Computed values

YTi2Ru3 [P4/mmm] by r2SCAN meta-GGA (remark: without LO-TO splitting) => highest optical phonon frequency at Γ 354 cm^-1
Pt3Co [Pm-3m] by PET-OMat-S (machine-learned potential) => cell volume per atom 15 A^3/atom; vs experiment: volume 14.06 Å³/atom (diffraction)
AgAl4 [R-3m], +2% uniaxial strain parallel to [11-20] by PET-OMAD-S (machine-learned potential) => lowest Γ-point phonon frequency excluding acoustic modes (imaginary reported as negative) 74.60 cm^-1
BeZn3S4 [P-43m] by DFT (PBEsol) => cell volume per atom 18 A^3/atom
SrCaPb2TeS3 [Pm] by MS-B86bl => formation energy -1.2 eV atom⁻¹
LuCoH6 [R-3m], (0001) in-plane biaxial strain of +1.5% by r2SCAN meta-GGA => elastic strain energy 2.158 meV atom⁻¹, average in-plane stress (tensile positive) 3.228 GPa
Ti2ZnSn [P4/mmm] by r2SCAN meta-GGA => resistivity ρ at 300 K 38 μΩ cm
Pb2Sn3HgS6 [Cm] by r2SCAN meta-GGA => lowest Γ-point phonon frequency excluding acoustic modes (imaginary reported as negative) 33.54 cm^-1
TiMo3Ru4 [P-6m2] by PBEsol+SOC => D(E) averaged from about 0.2 eV below to about 0.2 eV above E_F 1.100 states/eV per atom
MnCo2CuN [P4/mmm] by DFT (PBEsol) => lowest Γ-point phonon frequency excluding acoustic modes (imaginary reported as negative) 119.7 cm^-1
NbAu5 [Cmmm], -0.8% uniaxial strain parallel to [001] by r2SCAN meta-GGA => theoretical VBM–CBM gap 0.0 eV
hexagonal La2O3 [P-3m1], +3% strain along the [11-20] axis, no transverse cell relaxation by r2SCAN meta-GGA (remark: without LO-TO splitting) => highest optical phonon frequency at Γ 432 cm^-1; vs experiment: unstrained La2O3 (P-3m1): highest zone-centre phonon 408 cm⁻¹ (single crystal, Raman spectroscopy)